DFT results

[a calculation of masses (PBEsol's bands fitted to HSE06's, without spin-orbit coupling)] hexagonal ZrCl2 in P6_3/mmc, carriers: electrons: smallest principal electron effective mass (HSE06) = 0.78 m_0, maximum eigenvalue of the electron effective mass tensor at the HSE06 level = 0.79 m_0, m*_DOS,e (HSE06) = 2.59 m_0, assured DOS mass md* for electrons from HSE06 = 2.59 m_0, smallest HSE06 direct gap between the first and second conduction bands near the band edge = 0.34 eV, HSE06-calculated limited DOS effective mass of electrons = 2.59 m_0
[r2SCAN, from the optical spectrum] orthorhombic RuZrP: intraband plasma frequency = 2.93 eV
[derived from HSE06 and from r2SCAN's bands fitted to HSE06's (with spin-orbit coupling)] tetragonal Al2GeI2 in I-4m2, temperature: 300, bands: hse06, carriers: holes, doping: 19: computed band gap including spin-orbit coupling = 2.04 eV
[r2SCAN+rVV10] trigonal BaNa2O2 in P-3m1: mass density = 4.31 g/cm^3, decomposition energy (negative if stable) = 6 meV/atom, crystal binding energy relative to isolated atoms = 3.99 eV atom⁻¹
[DFT (r2SCAN)] RaVS3 in P63/mmc: net magnetization = 0.20 Bohr magnetons per atom
[DFT (r2SCAN)] MnZrN2 in P2/c: modulus of rigidity (G) = 80.9 GPa, Young's modulus of elasticity = 212 GPa
[r2SCAN+U] rhombohedral CoK2RbF6 in R-3m: E_f = -2.71 eV atom⁻¹
[DFT (r2SCAN)] orthorhombic ZrHoO3 in Pnma (remark: 4f moments left out): maximum atomic magnetic moment μ_max = 0.21 Bohr magnetons, μ_0M_s = 0.00 T, magnetic energy difference ΔE = E_other − EFM (lowest-energy other order) = -48 meV per magnetic atom
[DFT (r2SCAN)] Cs2TlScI6 in Fm-3m: largest principal effective mass of holes = 1.295 m_0, separation ΔE between the top valence band and the next lower band at the hole band edge = 0.25 eV, larger of the average electron and hole effective masses = 5.23 m_0, heavier-to-lighter carrier mean effective mass ratio = 4.04
[PBEsol, from the optical spectrum] cubic AlPd2Si in Fm-3m, wavelength: 633, thickness: 10: intraband plasma frequency = 6.62 eV
[r2SCAN+D3] orthorhombic NaNH2 in Amm2: E_f = -0.41 eV atom⁻¹ [measured: NaNH2 (Fddd): formation enthalpy -28.4 kcal/mol (298 K)]
[r2SCAN+rVV10] rhombohedral SnPb3Te4 in R-3m: frequency of the lowest-lying optical mode = 25 cm^-1, highest optical phonon frequency for q → 0 including the nonanalytic term = 131 cm^-1
[hybrid DFT (HSE06)] tetragonal ordered LiGa0.5Al0.5Si in P-4m2: atomic volume = 17.0 Å3/atom
[r2SCAN, from the optical spectrum] orthorhombic Au3Li3GeSb2 in Imm2: intraband plasma frequency = 5.59 eV
[r2SCAN+rVV10] orthorhombic Be2RuC6N6 in Immm: static dielectric constant κ = 4.0
[HSE06 with spin-orbit coupling where it matters, averaged at 300 K] hexagonal MoSe2 in P6_3/mmc: average hole effective mass (HSE06) = 0.77 m_0 [measured: MoSe2 (P63/mmc): hole mass 0.6 m_e (monolayer, 80 K, micro-ARPES)]
[a learned potential, quasi-harmonic to first order, on a structure that the potential relaxed and DFT didn't] orthorhombic Sc3P in Pnma: direction-averaged linear CTE at 300 K (MLIP) = 9.8 ×10⁻⁶ K⁻¹, mean linear thermal expansion coefficient from 300 to 1000 K predicted by a machine-learning potential = 10.4 ×10⁻⁶ K⁻¹, Grüneisen parameter γ at 300 K (MLIP) = 1.23, thermal pressure coefficient at 300 K from a machine-learning potential = 2.28 MPa/K, MLIP-predicted coefficient of thermal expansion αa at 300 K = 9.2 ×10⁻⁶ K⁻¹, αb (300 K, MLIP) = 12.5 ×10⁻⁶ K⁻¹
[DD-r2SCANH with spin-orbit coupling] orthorhombic CuKO in Pnma: computed band gap = 3.74 eV
[hybrid DFT (HSE06)] orthorhombic MoNbCsO6 in Imma: computed band gap = 3.49 eV
[phonons alone in r2SCAN, at 300 K] V3MoP4 in P-6m2: electron MFP at 300 K from r²SCAN = 8.6 nm
[r2SCAN+rVV10] CsTlBi2S4 in Pm: computed band gap = 1.43 eV
[the Bethe-Salpeter equation (on r2SCAN's bands)] tetragonal ZrK2GeSe4 in I-42m: BSE-calculated electron–hole binding energy of the lowest-lying spin-singlet exciton = 0.507 eV, energy of the first bright exciton relative to the lowest singlet exciton = 93 meV, splitting between the lowest singlet and the first non-dark singlet = 93 meV, ΔEST = 188.9 meV
[anisotropic Eliashberg theory in r2SCAN] cubic AlCuLi2 in F-43m: anisotropic Eliashberg Tc (r2SCAN) = 0.2 K
[phonons at Γ and the response to a field (r2SCAN+D3)] trigonal HfCaBr6 in P-31m: εs (AMSET input) = 5.5, effective phonon energy for polar optical scattering = 25 meV